Computed values

According to HSE06@PBE, an Al₄N₃F₃(100) slab (space group C2, monoclinic) (film thickness 8.2 Å) has a conduction band minimum below the vacuum level of 2.2 eV. At the PBE+D3(BJ) level, an atomically thin sheet of In₃Ga₃S₂Se₄ (space group Cm, monoclinic) (1 monolayer) (remark: doubtful) shows a conduction band minimum below the vacuum level of 4.2 eV. According to HSE06, the (010) surface of KScBr4 (space group Cmmm) (15.9 Å film) has a conduction band minimum below the vacuum level of 3.9 eV. At the HSE06@PBE level, a monoclinic HfO₂(010) slab (space group P2₁/c, monoclinic) (film thickness 10.3 Å) shows a conduction band minimum below the vacuum level of 1.6 eV. As measured, HfO2 (phase not stated) has an electron affinity of 2.5 eV. According to PBE, a KLaHf₂O₆(100) slab (space group Imm2, orthorhombic) (film thickness 5.9 Å) has a conduction band minimum below the vacuum level of 1.9 eV. According to PBE0@PBE, an atomically thin sheet of hexagonal MoTe₂ (1 monolayer) has a conduction band minimum below the vacuum level of 3.0 eV. In the lab, MoTe2 (P63/mmc) shows an electron affinity of 4.14 eV (film, 5.6 nm, UPS valence edge combined with the Tauc gap). At the PBEsol level, an ordered PbS₀.₅Se₀.₅(112̄0) slab (space group R3̄m, rhombohedral) (film thickness 8.6 Å) shows a conduction band minimum below the vacuum level of 3.4 eV. According to rSCAN, an atomically thin sheet of α-GeSe (3-layer) has a conduction band minimum below the vacuum level of 3.7 eV. As measured, GeSe (Pnma) has an electron affinity of 4.27 eV (ionisation energy less the band gap). At the HSE06@PBE level, the (110) surface of zinc-blende GaP (space group F-43m) (11.5 Å film) shows a conduction band minimum below the vacuum level of 4.0 eV. Experiment gives it an electron affinity of 3.74 eV ((110) face, photoemission ionisation energy less the band gap). At the HSE06 level, an In₂Al₂N₃P(010) slab (space group Cm, monoclinic) (film thickness 5.3 Å) shows a conduction band minimum below the vacuum level of 4.1 eV. According to HSE03, a neutral Se monovacancy (VSe) in a sheet of Sb₂Se₂Te (cell size N_atoms = 35) has a conduction band minimum below the vacuum level of 4.6 eV. At the PBEsol level, a KLaTiO₄(100) slab (space group P4/nmm, tetragonal) (film thickness 9.5 Å) shows a conduction band minimum below the vacuum level of 2.0 eV.